DFT results

Within GW (G₀W₀@LDA), GaAl₂AsSb₂ (space group Cm, #8) is found to have a computed lowest direct bandgap of 1.379 eV.
A 2D sheet of hafnium(IV) selenide (uniaxial strain ε_yy = +1.6%, y in-plane and ⊥ shortest lattice vector) was studied in LDA, where its computed lowest direct bandgap equals 1.176 eV.
Within HSE06, ordered PbTi₀.₅Hf₀.₅O₃ (space group P4/mmm, #123) is found to have a computed lowest direct bandgap of 3.599 eV.
Within rev-vdW-DF2, h-boron nitride (ε_biax = -2% in the (0001) plane) is found to have a computed lowest direct bandgap of 3.678 eV. Measurements on BN (hexagonal (h-BN), P63/mmc) find a smallest direct gap of 6.4 eV (film, 300 K, photocurrent spectroscopy).
A sheet of SiP (+1% biaxial strain in its plane) was studied in HSE06@PBE, where its computed lowest direct bandgap equals 2.493 eV.
Within GFN1-xTB (tight binding), willemite-II Si3N4 (space group I-43d) (-2.4% uniaxial strain along [111]) is found to have a computed lowest direct bandgap of 4.784 eV. Measurements on unstrained Si3N4 (c (cubic), Fd-3m) find a band gap of 4.8 eV.
Within PBEsol, CaMgAsI (space group Pmm2, #25) (ε_biax = +0.5% in the (001) plane) is found to have a computed lowest direct bandgap of 1.314 eV.
InGaO3 (space group Cm) (+2% uniaxial strain along [001]) was studied in PBE0@PBE, where its computed lowest direct bandgap equals 3.514 eV. As measured, unstrained InGaO3 (β-Ga2O3 type, C2/m) has a band gap of 3.3 eV (approximate).